Computed values

crystal	space group	lab value	functional	result
BeGeN2	P-4m2	-	r2SCAN, averaged at 300 K	mean hole mass 0.88 mₑ
LiMg4Sb3	R-3m	-	r2SCAN, averaged at 300 K	mean hole mass 0.40 mₑ
zinc-blende CdTe	F-43m	hole mass = 0.72 mₑ (of the heavy hole)	r2SCAN, averaged at 300 K	mean hole mass 0.596 mₑ
alpha-zirconium(II) iodide	-	-	r2SCAN, averaged at 300 K	mean hole mass 0.85 mₑ
mackinawite (FeS)	P4/nmm	-	r2SCAN, averaged at 300 K	mean hole mass 1.82 mₑ
La2ZnO4	I4/mmm	-	r2SCAN, averaged at 300 K	mean hole mass 0.74 mₑ
chromium thiobromide	Pmmn	-	r2SCAN+rVV10, averaged at 300 K	mean hole mass 1.06 mₑ
3R-silver aluminium oxide	-	-	r2SCAN, averaged at 300 K	mean hole mass 1.37 mₑ
Ba2HgWO6	R-3	-	r2SCAN, averaged at 300 K	mean hole mass 0.82 mₑ
Sr2GaSbO6	R3	-	a calculation of effective masses (r2SCAN on HSE06's structure, without spin-orbit coupling)	mean hole mass 4.25 mₑ; density-of-states mass of the electrons 0.40 mₑ; electron mass in the lightest direction 0.37 mₑ; electron mass in the heaviest direction 0.50 mₑ; electrons' distance to the next band at their edge 3.21 eV; density-of-states mass of the holes 15.40 mₑ
alpha-divanadium pentoxide	Pmmn	-	r2SCAN, averaged at 300 K	mean hole mass 3.17 mₑ
KCuAl2SeS3	Ama2	-	r2SCAN+rVV10, averaged at 300 K	mean hole mass 0.90 mₑ
NaLiHgS2	P3m1	-	r2SCAN, averaged at 300 K	mean hole mass 1.65 mₑ
Tl2BaBr4	Pmmn	-	r2SCAN+rVV10, averaged at 300 K	mean hole mass 0.88 mₑ
Sr2GaHf2N5	P3m1	-	r2SCAN+rVV10, averaged at 300 K	mean hole mass 0.80 mₑ
antiperovskite Mg3SbN	-	-	r2SCAN+rVV10, averaged at 300 K	mean hole mass 0.37 mₑ
KMo2SbO8	P-1	-	r2SCAN, averaged at 300 K	mean hole mass 1.34 mₑ
Bi2O2ICl	P4mm	-	r2SCAN+rVV10, averaged at 300 K	mean hole mass 0.78 mₑ
NaMnCl3	R-3	-	r2SCAN+U+rVV10, averaged at 300 K	mean hole mass 6.72 mₑ
MgGa2Ge2O8	Cmce	-	r2SCAN, averaged at 300 K	mean hole mass 2.48 mₑ
HgAl2Se4	Fd-3m	-	a calculation of effective masses (r2SCAN on HSE06's structure, without spin-orbit coupling)	mean hole mass 0.56 mₑ; density-of-states mass of the electrons 0.07 mₑ; electron mass in the lightest direction 0.08 mₑ; electron mass in the heaviest direction 0.08 mₑ; electrons' distance to the next band at their edge 0.41 eV; density-of-states mass of the holes 4.76 mₑ
Ca2Mn4As3P	C2/m	-	r2SCAN+rVV10, averaged at 300 K	mean hole mass 0.47 mₑ
niobium oxide tribromide	Ama2	-	r2SCAN+rVV10, averaged at 300 K	mean hole mass 0.72 mₑ
Ruddlesden-Popper Ba2SnO4	I4/mmm	-	a calculation of effective masses (r2SCAN on HSE06's structure, without spin-orbit coupling)	mean hole mass 2.19 mₑ; density-of-states mass of the electrons 0.40 mₑ; electron mass in the lightest direction 0.40 mₑ; electron mass in the heaviest direction 0.42 mₑ; electrons' distance to the next band at their edge 1.29 eV; density-of-states mass of the holes 5.68 mₑ